Calculated properties

DFT-PBEsol predicts that NbC (space group P63/mmc, No. 194) has a density of 7.928 g/cm³, a mean distance to the nearest neighbour of 2.224 Å, a lattice constant a of 3.094 Å, a lattice constant c of 5.301 Å and a mean distance from the C site to its 6 nearest neighbours of 2.224 Å. As measured, NbC (cubic, Fm-3m) has a density of 7.82 g/cm³ (theoretical (fully dense)).
DFT-r2SCAN predicts that D022 TiAl3 (space group I4/mmm) has a phonon-limited resistivity at 300 K of 9.5 μΩ cm. In experiments on TiAl3 (I4/mmm), the resistivity is 20 μΩ cm (film, approximate value).
MACE-MPA-0 (machine-learned potential) predicts that Ir3Si (space group Pm-3m, No. 221) has a longitudinal speed of sound in a polycrystal of 5.332 km/s, a transverse speed of sound in a polycrystal of 2.651 km/s and an elastic Debye temperature of 367.3 K.
DFT-PBE predicts that LaZn (space group Pm-3m, No. 221) has a bulk modulus of 47 GPa.
PW91 gives face-centered cubic Au (-2% biaxial strain in the (001) plane) a resistivity times mean free path, ρλ (in the basal plane) of 8.676 10⁻¹⁶ Ω m², a resistivity times mean free path, ρλ (along c) of 8.474 10⁻¹⁶ Ω m² and a mean in-plane stress, positive in tension of -1.833 GPa.
LDA (VWN) gives GaBP2 (space group P-4m2, No. 115) a computed band gap of 0.21 eV.
DFT-PBE predicts that CsCl-type RuTi has an elastic constant C44 of 86.82 GPa, a Poisson's ratio (Hill average) of 0.284, a longitudinal speed of sound in a polycrystal of 6.520 km/s, a transverse speed of sound in a polycrystal of 3.582 km/s and an elastic Debye temperature of 486.3 K.
GW (G₀W₀@PBE) gives ScAlN2 (space group P3m1, No. 156) a computed band gap of 4.30 eV.
PET-OMAD-S (machine-learned potential) predicts that rhombohedral LaOF (space group R-3m, No. 166) has an elastic constant C44 of 62.32 GPa, a Poisson's ratio (Hill average) of 0.206, a longitudinal speed of sound in a polycrystal of 6.094 km/s, a transverse speed of sound in a polycrystal of 3.709 km/s and an elastic Debye temperature of 480.7 K.
DFT-PBEsol gives Ti2AlCu (space group P4mm, No. 99) (on the lattice of Ti2RuCu) a mean Fermi velocity of 2.523 10⁵ m/s, a Drude plasma energy (mean over directions) of 4.253 eV, a Drude plasma energy (in the basal plane) of 4.689 eV, a Drude plasma energy (along c) of 3.206 eV, a resistivity times mean free path, ρλ (mean over directions) of 9.358 10⁻¹⁶ Ω m² and a resistivity times mean free path, ρλ (in the basal plane) of 8.214 10⁻¹⁶ Ω m².
rSCAN gives Na4BrCl3 (space group Pm-3m) a mean electron effective mass of 0.38 m_e.
DFT-PBEsol gives B2 LuAu (remark: without LO-TO splitting) a highest zone-center phonon frequency of 91 cm-1.
DFT-PBE gives hexagonal ReB2 (+1% uniaxial strain along [0001]) a density of states within about 0.2 eV of the Fermi level of 0.226 states/eV per atom, an energy relative to the unstrained cell of 2.802 meV/atom and a uniaxial stress, positive in tension of 9.486 GPa.
LDA (VWN) predicts that hcp Re (at 6 GPa) has a density of states within about 0.2 eV of the Fermi level of 0.840 states/eV per atom and a mean Fermi velocity of 5.700 10⁵ m/s.
DFT-PBEsol gives dolomite CaMgC2O6 (space group R-3, No. 148) a formation energy of -2.26 eV/atom. Measurements on it find a formation enthalpy of -2326.3 kJ/mol (dolomite, 298 K).
DFT (LDA) predicts that CdZn (space group Fd-3m, No. 227) has a volume of 17.1 Å³/atom.
AM05 gives B1 KF (at 5 GPa) a volume of 17.1 Å³/atom. As measured, KF (Fm-3m) at ambient pressure has a volume of 19.11 Å³/atom (diffraction).
DFT-PBEsol predicts that K (space group Im-3m, No. 229) has an electron-phonon coupling constant λ of 0.124 and an electrons' mean free path at 300 K of 37.96 nm. In the lab, it shows an electron–phonon coupling constant of 0.13 (recommended thermodynamic lambda).
DFT-PBEsol gives LaRhSi3 (space group I4mm, No. 107) a density of states within about 0.2 eV of the Fermi level of 0.354 states/eV per atom, a Drude plasma energy (mean over directions) of 4.118 eV, a Drude plasma energy (in the basal plane) of 4.277 eV, a Drude plasma energy (along c) of 3.780 eV, a resistivity times mean free path, ρλ (mean over directions) of 16.96 10⁻¹⁶ Ω m² and a resistivity times mean free path, ρλ (in the basal plane) of 15.98 10⁻¹⁶ Ω m².
DFT-PBEsol gives rock-salt ZrC (space group Fm-3m) (+1.5% biaxial strain in the (001) plane) a density of states within about 0.2 eV of the Fermi level of 0.153 states/eV per atom, a mean Fermi velocity of 5.464 10⁵ m/s, a Drude plasma energy (mean over directions) of 3.203 eV, a Drude plasma energy (in the basal plane) of 3.222 eV, a resistivity times mean free path, ρλ (mean over directions) of 30.54 10⁻¹⁶ Ω m² and a resistivity times mean free path, ρλ (in the basal plane) of 29.58 10⁻¹⁶ Ω m².
PET-OMat-S (machine-learned potential) predicts that HfRuPtSi2 (space group I-4m2, No. 119) (remark: without LO-TO splitting) has a highest zone-center phonon frequency of 558 cm-1.
DFT (LDA) predicts that fluorite-type PtGa2 (space group Fm-3m, No. 225) has a density of states within about 0.2 eV of the Fermi level of 0.376 states/eV per atom and a mean Fermi velocity of 10.62 10⁵ m/s.
DFT-PBEsol gives SrGaSnH (space group P3m1) (+0.8% biaxial strain in the (0001) plane) a volume of 21.5 Å³/atom. As measured, unstrained SrGaSnH (P3m1) has a volume of 22.59 Å³/atom (diffraction).
DFT-PBEsol gives Na2HgO2 (space group I4/mmm, No. 139) (-4.5% biaxial strain in the (001) plane) (remark: doubtful) a shortest distance from Hg to its first shell of neighbours of 1.977 Å and a longest distance from Hg to its first shell of neighbours of 1.977 Å.
DFT-PBEsol gives AlB2N3 (space group I-4m2, No. 119) (-1% biaxial strain in the (100) plane) (remark: doubtful) a mean electron effective mass of 0.43 m_e.
DFT-PBE gives rock-salt CaO (+3.6% biaxial strain in the (001) plane) a hole mass (harmonic mean over directions) of 0.883 m_e, an energy relative to the unstrained cell of 21.79 meV/atom and a mean in-plane stress, positive in tension of 6.371 GPa.
DFT-PBEsol gives ZrTa2B6 (space group R-3m) a volume of 9.3 Å³/atom.
SevenNet-0 (machine-learned potential) gives hexagonal GaN (-3% biaxial strain in the (0001) plane) a volume of 11.3 Å³/atom. When unstrained GaN (P63mc) is measured, the volume is 11.52 Å³/atom (diffraction).
SevenNet-0 (machine-learned potential) predicts that Ta2NbCN2 (space group P3m1) has a lowest optical phonon at the zone centre (negative if imaginary) of 75.19 cm⁻¹.
WC predicts that HfTaN2 (space group P-6m2) has a volume of 11.0 Å³/atom.
LDA (VWN) gives half-Heusler ScNiSb (at 5 GPa) (remark: doubtful: the gap is so narrow that the bands may be inverted) a hole mass (harmonic mean over directions) of 0.368 m_e.
SevenNet-0 (machine-learned potential) predicts that ZrV3 (space group Fm-3m, No. 225) has a formation energy of 0.25 eV/atom.